| Formula | Symmetry | Case | experiment | Functional | Remark | Result |
|---|---|---|---|---|---|---|
| orthorhombic KRbBr₂F₂ | No. 63 | (100) in-plane biaxial strain of +3% | - | DFT-PBEsol | - | lowest optical-branch frequency at the BZ center (negative for an imaginary mode) 32.77 cm^-1; average high-frequency dielectric constant 2.776; static refractive index n(0) averaged over directions 1.666 |
| hexagonal MnCoGe | P63/mmc | - | - | HSE03 | - | lowest optical-branch frequency at the BZ center (negative for an imaginary mode) 24.35 cm^-1 |
| Au5Ag | P-62m | - | - | hybrid DFT (HSE06) | - | D(E) averaged from about 0.2 eV below to about 0.2 eV above E_F 0.239 states/eV per atom |
| orthorhombic Ga₂S₃ | No. 44 | (001) in-plane biaxial strain of +0.5% | unstrained Ga2S3 (α, monoclinic, Cc): optical gap 3.44 eV | B1WC | - | calculated electronic band gap 2.52 eV |
| CaGe | Cmcm | - | - | MACE-MPA-0 (machine-learned potential) | - | mean atomic volume 24.9 Å^3/atom |
| monoclinic Mo₆NbTaTi₄ | No. 8 | - | - | PET-OMat-S (machine-learned potential) | - | v_t (polycrystal) 2.350 km/s; elastic Debye temperature θ_D 311.1 K |
| orthorhombic InScCdO₄ | No. 74 | - | - | hybrid DFT (HSE06) | - | calculated electronic band gap 3.48 eV |
| cubic AlTiIrW | No. 216 | - | - | HISS | - | c44 133.0 GPa; largest local magnetic moment (spin contribution) 1.534 μB; polycrystalline Poisson's ratio ν (Hill average) 0.287; aggregate compressional wave velocity V_P 5.555 km/s; v_t (polycrystal) 3.036 km/s; elastic Debye temperature θ_D 410.5 K |
| monoclinic Na₆H₄IBr | No. 12 | - | - | DFT (r2SCAN) | doubtful | average electron effective mass 0.54 m₀ |
| monoclinic BiLaNa₂Te₄ | No. 10 | - | - | DFT (r2SCAN) | - | a 7.910 Å; unit cell dimension b 4.571 Å; unit cell dimension c 7.974 Å; volumetric mass density 5.519 g cm⁻³; average nearest-neighbour interatomic distance 3.204 Å; lattice angle β of the conventional cell 109.3 deg |
| rhombohedral SnBaS₃ | No. 167 | - | - | PBE0 | - | calculated electronic band gap 1.39 eV |
| hexagonal Al₂Pt₃La | No. 191 | +6.75% shear, axes [0001] and [112̄0] | - | PET-OMAD-S (machine-learned potential) | without LO-TO splitting | highest optical phonon frequency at Γ 386 cm^-1 |
| CsKPbF6 | P3m1 | -3% biaxial strain in the (0001) plane | - | DFT-PBEsol | - | mean atomic volume 17.8 Å^3/atom |
| cubic CoIrSc₂ | No. 225 | - | - | DFT-PBEsol | - | D(E) averaged from about 0.2 eV below to about 0.2 eV above E_F 0.348 states/eV per atom; avg. Fermi velocity v_F 4.606 10⁵ m/s; electron spin polarization in an energy window around E_F 33.87 %; largest local magnetic moment (spin contribution) 0.389 μB; intraband plasma frequency ω_p (isotropic average) 3.834 eV; product of resistivity and electron mean free path, averaged over directions 19.03 10⁻¹⁶ Ω m² |
| monoclinic Sn₄Ni₃ | No. 12 | - | volume 17.86 Å³/atom (diffraction) | DFT (r2SCAN) | - | mean atomic volume 17.7 Å^3/atom |
| Ti2VCN2 | I4/mmm | - | - | PET-OMAD-S (machine-learned potential) | - | bulk modulus B_0 275 GPa |
| orthorhombic CdAs₂ | No. 33 | - | - | DFT (r2SCAN) | without LO-TO splitting | highest optical phonon frequency at Γ 263 cm^-1 |
| rhombohedral Nb₂LiKO₆ | No. 146 | - | - | hybrid DFT (HSE06) | doubtful | mean atomic volume 12.7 Å^3/atom |
| L10 CuPd | - | - | - | DFT (r2SCAN) | - | D(E) averaged from about 0.2 eV below to about 0.2 eV above E_F 0.807 states/eV per atom; avg. Fermi velocity v_F 3.433 10⁵ m/s |
| cubic PoO₂ | No. 225 | (001)-plane biaxial strain: +3%, cell clamped out of plane | - | hybrid DFT (HSE06) | - | lowest optical-branch frequency at the BZ center (negative for an imaginary mode) -139.6 cm^-1 |
| orthorhombic Pd₅NiHf₃Mg₃ | No. 35 | under 16 GPa pressure | - | DFT (r2SCAN) | - | D(E) averaged from about 0.4 eV below to about 0.4 eV above E_F 0.586 states/eV per atom |
| BaVNiAs2 | I-4m2 | on the lattice of BaVNiP2 | - | DFT (r2SCAN) | - | lowest optical-branch frequency at the BZ center (negative for an imaginary mode) 100.5 cm^-1 |
| monoclinic Nb₃TaAsP₃ | No. 8 | - | - | PET-OMat-S (machine-learned potential) | - | v_t (polycrystal) 3.597 km/s; elastic Debye temperature θ_D 467.6 K |
| LaTaN2O | Fmm2 | - | - | DFT (LDA) | - | E_f -2.32 eV atom⁻¹ |